DFT results

- Re<sub>3</sub>Fe<sub>3</sub>Pt<sub>2</sub> (Amm2): PET-OMat-S (machine-learned potential) shear modulus (Hill average) 119.3 GPa, Young's modulus (Hill average) 289.2 GPa
- TaMoN<sub>2</sub> (P-6m2), pressure: 4 GPa: CHGNet 0.3.0 (machine-learned potential) volume 10.4 Å³/atom
- HI (Cmc21): HSE06@PBE theoretical smallest direct gap 4.783 eV
- InGa<sub>2</sub>Al<sub>2</sub>Sb<sub>5</sub> (Cm): revTPSS hole mass (harmonic mean over directions) 0.101 m_e
- SiGe (P-6m2): AM05 (remark: without LO-TO splitting) highest zone-center phonon frequency 462 cm-1; vs experiment: Si0.5Ge0.5 (diamond-type random alloy, Fd-3m): highest zone-centre phonon 490 cm⁻¹ (film, 300 K, Raman scattering)
- Ta<sub>5</sub>Ge<sub>3</sub> (I4/mcm), +1% [110] uniaxial strain: GGA-PBE density of states within about 0.4 eV of the Fermi level 0.388 states/eV per atom, energy relative to the unstrained cell 1.416 meV/atom, uniaxial stress, positive in tension 2.643 GPa
- GeSi2N4 (Pm), +0.8% uniaxial strain along [001]: HSE06@PBE theoretical smallest direct gap 5.337 eV
- B19 WIr (Pmma): r2SCAN meta-GGA density of states within about 0.2 eV of the Fermi level 0.584 states/eV per atom, mean Fermi velocity 6.091 10⁵ m/s
- CdHg<sub>5</sub>Te<sub>6</sub> (C2): DFT-LDA elastic Debye temperature 148.4 K
- Mg<sub>3</sub>Cu<sub>5</sub>O<sub>8</sub> (Pm): GGA-PBEsol volume 11.6 Å³/atom
- CdMnVO4 (Cmcm): PBE+U net magnetic moment 0.57 μB/atom
- Mg<sub>4</sub>SnSiO<sub>8</sub> (F-43m): PBE0 theoretical band gap 5.70 eV
- layered LiNiO2 (R-3m): WC net magnetic moment 0.25 μB/atom
- thiospinel NiCo<sub>2</sub>S<sub>4</sub>, +1.6% strain along [110], no Poisson relaxation: PET-OMat-S (machine-learned potential) energy relative to the unstrained cell 1.741 meV/atom, uniaxial stress, positive in tension 2.811 GPa
- CdSnSSe (P4/mmm), cell parameters taken from PbSnSSe: MS2 density of states within about 0.2 eV of the Fermi level 0.169 states/eV per atom, mean Fermi velocity 6.644 10⁵ m/s
- Ta2O5 (Cmmm), -0.5% biaxial strain in the (100) plane: GGA-PBE volume 13.9 Å³/atom; vs experiment: unstrained Ta2O5 (Pmmm): volume 12.73 Å³/atom (diffraction)